Simulation summary

- Mg2TeS (Cm): r²SCAN volume 27.7 Å³/atom
- 4H-carborundum, biaxially strained by -1% in the (10-10) plane: PBEsol volume 10.2 Å³/atom; vs lab value: unstrained SiC (R3m): volume 10.33 Å³/atom (diffraction)
- Hf3SiC (Pm-3m): LDA volume 16.4 Å³/atom
- cobalt distannide (I4/mcm, No. 140): r²SCAN volume 18.0 Å³/atom; vs lab value: volume 18.42 Å³/atom (diffraction)
- Ba2Pt (R-3m): PBEsol volume 42.6 Å³/atom
- MgZn4S5 (I-4m2, No. 119): PET-MAD-S 1.6 (machine-learned potential) volume 20.2 Å³/atom
- Y3PSe2 (C2/m, No. 12): PET-OMAD-S (machine-learned potential) volume 22.6 Å³/atom
- BeCN2 (I-42d, No. 122): r2SCAN+D4 volume 9.3 Å³/atom